Task: estimate the r2SCAN+U result for triclinic LiMn2O2(PO4) (P-1, triclinic) (remark: the magnetic order is undecided).
Answer: largest atomic moment 4.15 μB, magnetisation 0.00 T and lead of parallel spins over the best other order 0.0 meV per magnetic atom

Task: estimate the DFT (PBE) result for trigonal Na3AuV2O4 (P-3m1, trigonal).
Answer: largest atomic moment 1.37 μB, magnetisation 0.00 T, size of the spin polarisation at Fermi level 0.0 % and lead of parallel spins over the best other order -61 meV per magnetic atom

Q: What does DFT (PBE) give for tetragonal MnMoS4 (I-4, tetragonal)?
A: The largest atomic moment is 3.62 μB, the magnetisation is 0.00 T and the lead of parallel spins over the best other order is -112 meV per magnetic atom.

Q: What does B3LYP give for NiCO3 (R-3c)?
A: The largest atomic moment is 1.72 μB, the magnetisation is 0.00 T and the lead of parallel spins over the best other order is -5 meV per magnetic atom.
When it is measured, the ordered moment is 1.9 μB (for Ni, at 4.5 K, by neutron diffraction, on a powder).

Q: What does r2SCANh give for rhombohedral CrBO3 (R-3c, rhombohedral)?
A: The largest atomic moment is 2.47 μB, the magnetisation is 0.00 T and the lead of parallel spins over the best other order is -2 meV per magnetic atom.

Q: What does r2SCAN+rVV10 give for rhombohedral LiCrVTe3 (R-3, rhombohedral)?
A: The largest atomic moment is 3.58 μB, the magnetisation is 0.51 T, the size of the spin polarisation at Fermi level is 99 % and the lead of parallel spins over the best other order is 29 meV per magnetic atom.

Q: What does r2SCAN+U give for monoclinic Ca2FeO4 (C2/m, monoclinic)?
A: The largest atomic moment is 3.26 μB, the magnetisation is 0.00 T and the lead of parallel spins over the best other order is -67 meV per magnetic atom.

Q: What does r2SCAN meta-GGA give for cubic MnCoRhSi (F-43m, cubic)?
A: The largest atomic moment is 3.46 μB, the magnetisation is 1.20 T, the size of the spin polarisation at Fermi level is 96 % and the lead of parallel spins over the best other order is 203 meV per magnetic atom.

Q: What does r2SCAN meta-GGA give for rhombohedral NaCrTe2 (R-3m, rhombohedral)?
A: The largest atomic moment is 3.23 μB, the magnetisation is 0.00 T and the lead of parallel spins over the best other order is -1 meV per magnetic atom.
As measured, NaCrTe2 (P-3m1) has a saturation moment per atom of 0.65 μB (single crystal, in a saturating field, 2 K, SQUID magnetometry).

Task: estimate the r2SCAN+U result for CsMnO2 (I41/amd).
Answer: largest atomic moment 3.35 μB, magnetisation 0.58 T, size of the spin polarisation at Fermi level 100 % and lead of parallel spins over the best other order 100 meV per magnetic atom

Q: What does r2SCAN meta-GGA give for cubic V2SiS4 (Fd-3m, cubic)?
A: The largest atomic moment is 2.22 μB, the magnetisation is 0.00 T and the lead of parallel spins over the best other order is -186.9 meV per magnetic atom.

Q: What does r2SCAN meta-GGA give for TaCo2IrH (P4/mmm)?
A: The largest atomic moment is 0.66 μB, the magnetisation is 0.20 T, the size of the spin polarisation at Fermi level is 62 % and the lead of parallel spins over the best other order is 36 meV per magnetic atom.